We ran PET-OMAD-S (machine-learned potential) on tennantite (As4Cu12S13) (-1% biaxial strain in the (001) plane) and found that its V/N is 17 Å³ per atom. Experimentally, unstrained As4Cu12S13 (I-43m) has a volume of 18.24 Å³/atom (diffraction).
When GeNi2Pt2Si3 (space group #6) (at 5 GPa) is calculated with PET-MAD-S 1.6 (machine-learned potential), the V/N is 14 Å³ per atom.
We ran DFT (LDA) on OPb5S4 (space group #139) and found that its V/N is 23 Å³ per atom.
We ran DFT (PBE) on AlN3Sc2 (space group #164) (at 3 GPa) and found that its V/N is 10 Å³ per atom.